Cl3PY2 [P4/mmm] ((100) plane strained biaxially by +1.5%) was studied in MACE-MPA-0 (machine-learned potential), where its atomic volume equals 28.5 Å3/atom.
Within DFT-PBEsol, ordered Sn0.25Si0.75O2 [C2/m] ((010) plane strained biaxially by +1%) is found to have a lattice parameter a of 8.662 Å, a unit-cell parameter b of 5.649 Å, a c lattice constant of 4.402 Å, a volumetric mass density of 5.104 g/cc, an average nearest-neighbor distance ⟨dNN⟩ of 1.807 Å and a shortest center-to-vertex distance in the O coordination polyhedron of 1.764 Å.
Al5PAs2Sb2 [Imm2] (on the lattice of Ga5PAs2Sb2) was studied in DFT-PBE, where its harmonic average of the effective mass of holes over crystal directions equals 0.309 m_e.
NbO3Sr [Pnma] was studied in SevenNet-l3i5 (machine-learned potential) (remark: doubtful), where its atomic volume equals 13.6 Å3/atom. Experiment gives NbO3Sr (Pnma) a volume of 13.07 Å³/atom (diffraction).
Bi2Co2TiZr [P-4m2] was studied in DFT-PBEsol (remark: doubtful), where its average electron effective mass equals 1.87 m_e.
Sc2GeSiO7 [Cm] was studied in DFT-PBEsol, where its computed minimum direct energy gap equals 4.652 eV.
Within DFT-PBE, a two-dimensional (2D) nanosheet of BiSbTe3 is found to have an EA of 4.44 eV.
Within DFT (LDA), Al3GaN4 [P63mc] is found to have a computed minimum direct energy gap of 3.425 eV. In the lab, Al0.75Ga0.25N (alloy, wurtzite, P63mc) shows a band gap of 5.25 eV (film, 300 K, deep-UV photoluminescence).